DFT results

In3Ga3Se5Te (Cm) by MACE-MPA-0+D3(BJ) (machine-learned potential) => volume 28.0 Å³ per atom
ordered PtGe$_{0.5}$Si$_{0.5}$ (P2$_1$/m, No. 11) by DFT-PBEsol => electronic density of states near the Fermi level (within about 0.2 eV) 0.246 states/eV per atom
indium(II) telluride (P6$_3$/mmc, No. 194) by HSE06@PBE => calculated E$_{gap}$ 0.71 eV [experiment: InTe (P63/mmc): band gap 1.8 eV (film, 2 layers, scanning tunnelling spectroscopy)]
MgZn$_2$O$_3$ (Ama2, No. 40) by DFT-PBE => volume 15.0 Å³ per atom
ordered Hf$_{0.5}$Zr$_{0.5}$N (P$\bar{6}$m2, No. 187) by DFT (LDA) => electronic density of states near the Fermi level (within about 0.2 eV) 0.256 states/eV per atom, mean magnitude of the group velocity on the Fermi surface 6.397 10⁵ m/s, G$_{VRH}$ 176.3 GPa, polycrystalline Young's modulus (Hill) 439.8 GPa, elastic tensor component C$_{11}$ 553.7 GPa, elastic tensor component C$_{12}$ 160.4 GPa
YNbO4 (P2/c), (001) surface, 7.9 Å film by SCAN => electron affinity χ 3.54 eV
SiSn (Pmma), (001) surface, 12.1 Å film, hydrogen-capped by DFT-PBEsol => slab thickness between the outermost non-H nuclei 10.23 Å, minimum pair distance r$_{min}$ (H atoms omitted) 2.434 Å
spinel trihafnium tetranitride by revPBE => calculated E$_{gap}$ 0.97 eV [experiment: Hf3N4 (cubic Th3P4 type, I-43d): band gap 1.8 eV (nearly direct; spectroscopy combined with theory, soft X-ray spectroscopy)]